{"compound": "AlTaHf2", "space_group": "P4/mmm, No. 123", "method": "SCAN", "calculated electronic band gap [eV]": 0.00}
{"compound": "SrBa2O3", "space_group": "Immm, No. 71", "system": "+3% strain applied along the [010] axis", "method": "r²SCAN", "volume per atom [A^3/atom]": 20.2}
{"compound": "CdHgSn2Se2", "space_group": "Pm", "method": "LDA", "calculated electronic band gap [eV]": 0.00}
{"compound": "PtNaPS4", "space_group": "I4/mcm, No. 140", "system": "pressurized to 1.5 GPa", "method": "PBEsol", "remark": "without LO-TO splitting", "highest Γ-point phonon frequency [cm-1]": 572}
{"compound": "AlLuY2O6", "space_group": "R-3, No. 148", "system": "ε_biax = +1% in the (10-10) plane", "method": "r²SCAN", "lattice parameter c [angstrom]": 13.46, "density ρ [g/cm^3]": 6.443, "average distance from each atom to its closest neighbor [angstrom]": 2.017, "minimum distance from Lu to its nearest neighbors [angstrom]": 2.189, "maximum distance from Lu to its first-shell neighbors [angstrom]": 2.205, "lattice strain perpendicular to the (10-10) planes [%]": -0.537}
{"compound": "K3NaMoWO8", "space_group": "P3m1", "system": "-0.5% uniaxial strain along [11-20]", "method": "r²SCAN", "remark": "without LO-TO splitting", "highest Γ-point phonon frequency [cm-1]": 959}
{"compound": "Hf2SnSiO8", "space_group": "Cmm2", "method": "PBEsol", "electron band mass [m_e]": 0.47}
{"compound": "WS2O", "space_group": "P6/mmm, No. 191", "method": "r²SCAN", "ΔEf [eV per atom]": -0.84}
{"compound": "CdPdMgBa", "space_group": "R3m, No. 160", "method": "HSEsol", "B0 [GPa]": 36}
{"compound": "C54 titanium disilicide", "system": "-1.2% strain applied along the [100] axis", "method": "r²SCAN", "remark": "without LO-TO splitting", "highest Γ-point phonon frequency [cm-1]": 442}
{"compound": "TlCsO2", "space_group": "R-3m, No. 166", "system": "ε_biax = -0.75% in the (0001) plane", "method": "r2SCAN+D3(BJ)-ATM", "softest optical mode frequency at q = 0 (negative if unstable) [cm-1]": 53.06, "mean electronic dielectric constant ε∞": 5.055, "n_avg (long-wavelength limit, mean over directions)": 2.248}
{"compound": "L12 AgPt3", "system": "[001] axis strained by +1.6%, remaining dimensions unchanged", "method": "EAM (force field)", "softest optical mode frequency at q = 0 (negative if unstable) [cm-1]": 91.14}
{"compound": "LaNi2As2", "space_group": "I4/mmm", "system": "-1.5% biaxial strain in the (001) plane", "method": "r²SCAN", "volume per atom [A^3/atom]": 17.3}
{"compound": "Ba2NF", "space_group": "R-3m, No. 166", "system": "ε_biax = +2.4% in the (0001) plane", "method": "r2SCAN+D4", "calculated minimum direct band gap [eV]": 1.143}
{"compound": "zinc gallate spinel", "method": "DSH", "calculated electronic band gap [eV]": 5.77}
{"compound": "tetragonal strontium carbide", "system": "ε_biax = -1.2% in the (110) plane", "method": "vdW-DF-cx", "strain energy [meV/atom]": 2.846, "average in-plane stress (tensile positive) [GPa]": -2.058}
{"compound": "ordered Cs0.5Rb1.5Te", "space_group": "P-4m2, No. 115", "method": "HSE06", "calculated minimum direct band gap [eV]": 2.616}
{"compound": "SrAg2GaSi", "space_group": "I4mm", "method": "r2SCAN+D3(BJ)-ATM", "ΔEf [eV per atom]": -0.33}
{"compound": "Sn2Pb2Se2TeS", "space_group": "Cm, No. 8", "method": "LDA", "volume per atom [A^3/atom]": 26.8}
{"compound": "SC16 gallium arsenide", "system": "(111) in-plane biaxial strain of +2.25%, no out-of-plane cell relaxation", "method": "PBEsol", "remark": "without LO-TO splitting", "highest Γ-point phonon frequency [cm-1]": 236, "measured": "unstrained GaAs (F-43m): highest zone-centre phonon 269.1 cm⁻¹ (polycrystal, 295 K, micro-Raman)"}
{"compound": "ZnCaGe", "space_group": "P4/nmm, No. 129", "method": "PET-MAD-S 1.6 (machine-learned potential)", "Hill-averaged shear modulus GH [GPa]": 35.35, "isotropic Young's modulus in the Voigt–Reuss–Hill (VRH) scheme [GPa]": 87.59, "single-crystal elastic constant C11 [GPa]": 106.2, "single-crystal elastic constant C12 [GPa]": 25.77, "single-crystal elastic constant C13 [GPa]": 37.78, "single-crystal elastic constant C33 [GPa]": 88.67}
{"compound": "AlGaSb2O8", "space_group": "P2", "system": "-1% biaxial strain in the (001) plane", "method": "PET-OMat-S (machine-learned potential)", "strain energy [meV/atom]": 2.373, "average in-plane stress (tensile positive) [GPa]": -3.643}
{"compound": "MoTa3Nb2C3", "space_group": "P3m1", "method": "OFR2", "ΔEf [eV per atom]": -0.57}
{"compound": "WHfSe2Te2", "space_group": "P-6m2, No. 187", "method": "HSE06", "remark": "doubtful: it includes the strain energy of another functional's geometry", "ΔEf [eV per atom]": -0.53}
{"compound": "Al2GaN3", "space_group": "P-3m1, No. 164", "system": "-1% strain applied along the [11-20] axis", "method": "r²SCAN", "strain energy [meV/atom]": 1.488, "uniaxial stress (tension positive) [GPa]": -5.370}
{"compound": "LaPd2Ga", "space_group": "R-3m", "method": "PBEsol", "DOS near EF (about ±0.2 eV) [states/eV per atom]": 0.546, "avg. Fermi velocity vF [10⁵ m/s]": 5.356}
{"compound": "Zn6S5Se", "space_group": "Pmm2", "method": "r²SCAN", "softest optical mode frequency at q = 0 (negative if unstable) [cm-1]": 55.25, "mean κ_lat (T = 300 K) [W/(m K)]": 20.74, "average κL at 300 K (isotopically pure) [W/(m K)]": 21.95}
{"compound": "Ga4ZnCaO8", "space_group": "F-43m, No. 216", "method": "PET-MAD-S 1.6 (machine-learned potential)", "B0 [GPa]": 172}
{"compound": "2H-silicon carbide", "system": "sheared by +1.2% between the [11-20] and [1-100] axes", "method": "PBEsol on HSE06 bands + SOC", "μn (directional avg., T = 300 K) [cm²/Vs]": 1704, "directionally averaged hole mobility at 300 K [cm²/Vs]": 272.5, "measured": "unstrained SiC (4H, P63mc): electron mobility 1000 cm²/(V s) (bulk mobility); unstrained SiC (phase not stated): hole mobility 120 cm²/(V s)"}
{"compound": "Pt3VY2", "space_group": "R-3m, No. 166", "method": "PBEsol", "remark": "without LO-TO splitting", "highest Γ-point phonon frequency [cm-1]": 237}
{"compound": "ordered AlAs0.4Sb0.6", "space_group": "R3m, No. 160", "method": "r²SCAN", "remark": "doubtful: two programs disagree under PBEsol", "lattice parameter c [angstrom]": 51.88}
{"compound": "NbAg2LiSe3S", "space_group": "Cm, No. 8", "method": "PET-OMat-S (machine-learned potential)", "B0 [GPa]": 17}